Simulation summary

Crystal  Space group  Case  Theory  Remark  Result  measured
triclinic Hf<sub>4</sub>Cr<sub>3</sub>Na<sub>2</sub>Si<sub>3</sub>O<sub>24</sub>  P1  -  r²SCAN  -  static permittivity 11  -
Cu3Hg2Ga3Ge4Te16  P2  -  HSE  -  theoretical least direct gap 0.73 eV; density 6.04 g/cm³; energy above competing phases 14 meV/atom  -
orthorhombic W<sub>2</sub>ZrN<sub>4</sub>  Pnnm  (010) surface  r²SCAN  -  work function 2.4 eV  -
hexagonal silicon carbide  P6<sub>3</sub>/mmc  (0001) surface  r²SCAN  -  surface energy 2.2 J/m2  SiC (phase not stated): mean surface energy 2.8 J/m² (ceramic)
MgCu2-type Mo<sub>2</sub>Hf  -  (211) surface  r²SCAN  -  surface energy 3.0 J/m2  -
orthorhombic Ge<sub>2</sub>As<sub>2</sub>S<sub>7</sub>  Pba2  -  r²SCAN  -  volume 35 Å³/atom  -
BaSrMn2O6  P63/mmc  -  r2SCAN+U  -  theoretical least direct gap 2.27 eV  -
trigonal Hf<sub>3</sub>C<sub>2</sub>N  P-3m1  -  r2SCAN, from the optical spectrum  -  plasma energy of the free electrons 5.46 eV  -
monoclinic magnesium antimonide  P2/m  temperature: 300  Boltzmann equation in PET-MAD, on a structure that the potential relaxed and DFT didn't  -  mean lattice thermal conductivity at 300 K by the Boltzmann equation in a learned potential 0.58 W/(m K); lattice thermal conductivity in its best direction at 300 K by the Boltzmann equation in a learned potential 0.83 W/(m K); lattice thermal conductivity in its worst direction at 300 K by the Boltzmann equation in a learned potential 0.39 W/(m K); ratio of the best direction's lattice thermal conductivity to the worst's at 300 K by the Boltzmann equation in a learned potential 2.12; mean lattice thermal conductivity with one isotope of each element at 300 K by the Boltzmann equation in a learned potential 0.59 W/(m K); mean width of the phonons, as a share of their frequency, at 300 K by the Boltzmann equation in a learned potential 7.66 %  Mg3Sb2 (P-3m1): thermal conductivity 1.4 W/(m K) (300 K)
monoclinic CuO  C2/c  -  Boltzmann equation in r2SCAN+U  without scattering by spins  ratio of the best direction's lattice thermal conductivity to the worst's at 300 K by the Boltzmann equation in r2SCAN+U 2.17; lattice thermal conductivity in its worst direction at 300 K by the Boltzmann equation in r2SCAN+U 31.72 W/(m K); mean lattice thermal conductivity at 300 K by the Boltzmann equation in r2SCAN+U 48.42 W/(m K)  thermal conductivity 13.5 W/(m K) (298 K)
tetragonal Co<sub>2</sub>Fe  I4/mmm  -  phonons alone in PBEsol, with the spins held in order, at 300 K  -  phonon-limited resistivity at 300 K 2.54 μΩ cm; phonon-limited mean free path of electrons at 300 K 55.2 nm  -
tetragonal Hg<sub>2</sub>GeSe<sub>4</sub>  I-4  -  r2SCAN+rVV10  -  volume 26 Å³/atom  volume 25.93 Å³/atom (diffraction)
cubic BiPt<sub>2</sub>Sc<sub>2</sub>Sb  F-43m  temperature: 300, grain: 50  Boltzmann equation in r2SCAN  -  mean lattice thermal conductivity at 300 K by the Boltzmann equation in r2SCAN 7.67 W/(m K); lattice thermal conductivity in its worst direction at 300 K by the Boltzmann equation in r2SCAN 7.67 W/(m K); ratio of the best direction's lattice thermal conductivity to the worst's at 300 K by the Boltzmann equation in r2SCAN 1.00; mean width of the phonons, as a share of their frequency, at 300 K by the Boltzmann equation in r2SCAN 0.68 %; mean lattice thermal conductivity in r2SCAN at 300 K in grains of 50 nm 2.7 W/(m K)  -
trigonal MoAs<sub>2</sub>Te<sub>2</sub>  P3m1  -  HSE  -  theoretical least direct gap 1.42 eV  -
rhombohedral ReMo<sub>2</sub>WK<sub>2</sub>O<sub>12</sub>  R-3m  -  r²SCAN  -  energy above competing phases 49 meV/atom; cohesive energy 5.58 eV/atom; states at Fermi level 0.19 per eV per atom  -
rhombohedral Sn<sub>2</sub>NaCsSb<sub>2</sub>  R-3m  -  r2SCAN+rVV10  -  shear modulus 16 GPa; Young's modulus 39 GPa  -